Crystal; Symmetry; Case; Theory; Remark; Highest zone-center phonon frequency [cm⁻¹]; measured
Be2SnSiAs4; I-4; -0.8% biaxial strain in the (110) plane; HSE; without LO-TO splitting; 573; -
NiRh2; I4/mmm; -; PET-OMat-S (machine-learned potential); without LO-TO splitting; 247; -
Zn3Cd3Se2Te4; P3m1; -; GGA-PBEsol; without LO-TO splitting; 217; -
ZrAgGa2; P4/mmm; +1.5% biaxial strain in the (001) plane; PET-OMAD-S (machine-learned potential); without LO-TO splitting; 215; -
tetragonal Pd₂AuCu; #123; -; GGA-PBEsol; without LO-TO splitting; 234; -
rhombohedral ZrTe₂; #166; (0001) plane strained biaxially by +0.5%; HSE06+D3(BJ); without LO-TO splitting; 233; -
SC16 GaAs; -; +3% [001] uniaxial strain; BEEF-vdW; without LO-TO splitting; 233; unstrained GaAs (F-43m): highest zone-centre phonon = 269.1 cm⁻¹ (polycrystal, 295 K, micro-Raman)
tetragonal VRuNi₂; #123; -; GGA-PBEsol; without LO-TO splitting; 276; -
hexagonal MoAlB₄; #191; -1.6% [1-100] uniaxial strain; PET-OMat-S (machine-learned potential); without LO-TO splitting; 991; -
rhombohedral ordered Cd₀.₂Zn₀.₈S₀.₆Te₀.₄; #160; -; HSE; without LO-TO splitting; 331; -
rhombohedral SrMgAg₂; #166; -; r²SCAN; without LO-TO splitting; 246; -
orthorhombic PtRh₂Cu; #65; -; HSE; without LO-TO splitting; 239; -
tetragonal Pb₄CGe₃; #115; +3% biaxial strain in (001), no Poisson relaxation; HSE; without LO-TO splitting; 371; -
tetragonal Sr₂SnO₃F₂; #129; -; r²SCAN; without LO-TO splitting; 708; -
PdSn; P63/mmc; -; GGA-PBEsol; without LO-TO splitting; 223; -
211 MAX phase V₂AlC; -; (11-20) plane strained biaxially by -1.5%; GGA-PBEsol; without LO-TO splitting; 748; -